Computed values

At the LDA level, Ag in Im-3m (at 2.5 GPa) shows a D(E) averaged from about 0.2 eV below to about 0.2 eV above E_F of 0.266 states/eV per atom and an average band velocity magnitude at E_F of 14.09 10⁵ m/s.
At the r²SCAN level, monoclinic Li2Ga2SiS6 in Cc, monoclinic shows a v_t (polycrystal) of 2.877 km/s and a Debye temperature from elastic constants of 345.4 K.
At the HSE level, Sc2S3 in Fddd (+1.2% biaxial strain in the (001) plane) shows a theoretical bandgap of 2.01 eV. In experiments on unstrained Sc2S3 (Fddd), the band gap is 2.8 eV.
At the HSE06+D3(BJ) level, triclinic C16H12N2O8PtS4 in P-1, triclinic (at 8 GPa) shows a volume per atom of 8.9 Å³ per atom. As measured, C16H12N2O8PtS4 (P-1) at ambient pressure has a volume of 11.49 Å³/atom (173 K, diffraction).
At the LDA level, W4S7Te in P3m1 (remark: doubtful: the gap is so narrow that the bands may be inverted) shows an average electron effective mass of 0.45 m0.
According to LDA, orthorhombic NbRh in Pmma, orthorhombic has a theoretical bandgap of 0.00 eV. When NbRh (phase not stated) is measured, the band gap is 0 eV (a metal, no gap).
According to GGA-PBEsol, cubic MnCu4In in F-43m, cubic (spins tetrahedral) has a net magnetic moment μ of 0.00 μ_B/atom.
At the GGA-PBEsol level, ZrTi2N3 in I4/mmm shows a volume per atom of 10.3 Å³ per atom.
At the r²SCAN level, monoclinic Ca8Ni3Pt in Pm, monoclinic (-2.4% uniaxial strain along [001]) shows a distance from nickel to the furthest atom in its first coordination sphere of 2.544 Å and an average Poisson strain of 0.545 %.
At the GGA-PBEsol level, CsIrS2 in R3m shows a bulk elastic modulus of 78 GPa.
According to PET-OMat-S (machine-learned potential), tetragonal NbCoAl5 in P4/mmm, tetragonal has a lowest zone-center optical phonon frequency (negative if imaginary) of 161.8 1/cm.
According to GGA-PBEsol, monoclinic Pb2MgSTeSe in Cm, monoclinic has a harmonic mean of the directional hole effective masses of 0.264 m0, a modulus of rigidity (Hill average) of 22.84 GPa, a Hill-averaged Young's modulus of 59.27 GPa, a Voigt-Reuss-Hill Poisson ratio ν_VRH of 0.298 and an isotropic aggregate V_P of 3.358 km/s.
According to r²SCAN+rVV10, tetragonal TlPb2F5 in I4/mmm, tetragonal (remark: without LO-TO splitting) has a highest-frequency Γ mode without LO–TO splitting of 374 1/cm.
According to MACE-MPA-0 (machine-learned potential), Ag5Cu3 in P2/m has a bulk elastic modulus of 93 GPa.
At the HSE06+D3(BJ) level, triclinic VS3 in P-1, triclinic (remark: doubtful: it includes the strain energy of another functional's geometry) shows a formation energy of -0.95 eV per atom.
At the mBEEF level, monoclinic Tl2PbBr4 in C2/m, monoclinic shows a volume per atom of 38.4 Å³ per atom.